Calculated properties

We ran GGA-PBEsol on Ti2N2O in Cmc2_1 and found that its V/N is 16.3 Å³ per atom.
We ran SevenNet-0+D3(BJ) (machine-learned potential) on Bi3Se3O2 in I4/mmm and found that its V/N is 22.4 Å³ per atom.
When Pb2Ge3C in Cm is calculated with r²SCAN, the V/N is 24.0 Å³ per atom.
When Ga5Sn3 in P4/mmm is calculated with r²SCAN, the V/N is 21.5 Å³ per atom.
When InAlP2 in P-4m2 (P = 2 GPa) is calculated with GGA-PBEsol, the V/N is 22.2 Å³ per atom.
We ran r²SCAN on HfV3SiC2 in Cmcm and found that its V/N is 12.0 Å³ per atom.
We ran rVV10 on C20H8S2 in P2_1/c (P = 4.5 GPa) and found that its V/N is 8.9 Å³ per atom. In the lab, C20H8S2 (P21/c) at ambient pressure shows a volume of 10.75 Å³/atom (173 K, diffraction).
We ran GGA-PBEsol on MoPt3 in Pm-3m (+0.75% biaxial strain in the (001) plane) and found that its V/N is 15.2 Å³ per atom.
We ran r²SCAN on Ta4Pt5Pd in P4/mmm (+1.5% strain applied along the [100] axis) and found that its V/N is 16.1 Å³ per atom.
We ran SevenNet-0 (machine-learned potential) on Ti3CoS6 in R-3 and found that its V/N is 16.6 Å³ per atom.
We ran DFT-LDA on Ti2NbMn3 in P4/mmm (-1.5% strain applied along the [001] axis) and found that its V/N is 12.6 Å³ per atom.
We ran r²SCAN on NbPt3 in I4/mmm and found that its V/N is 15.7 Å³ per atom. When NbPt3 (P21/m) is measured, the volume is 15.35 Å³/atom (diffraction).
When CdGa7 in Fm-3m is calculated with DFT-LDA, the V/N is 17.8 Å³ per atom.
When Cs2ReCl6 in Fm-3m is calculated with MACE-MPA-0 (machine-learned potential), the V/N is 33.6 Å³ per atom. In experiments on it, the volume is 29.96 Å³/atom (diffraction).
We ran SevenNet-l3i5+D3(BJ) (machine-learned potential) on CCl3F3Si in C2/m (P = 3 GPa) and found that its V/N is 17.4 Å³ per atom. Experimentally, CCl3F3Si (C2/m) at ambient pressure has a volume of 21.24 Å³/atom (diffraction).
We ran DFT-LDA on Ni5GaP in P4/mmm (+1% biaxial strain in the (100) plane) and found that its V/N is 10.9 Å³ per atom.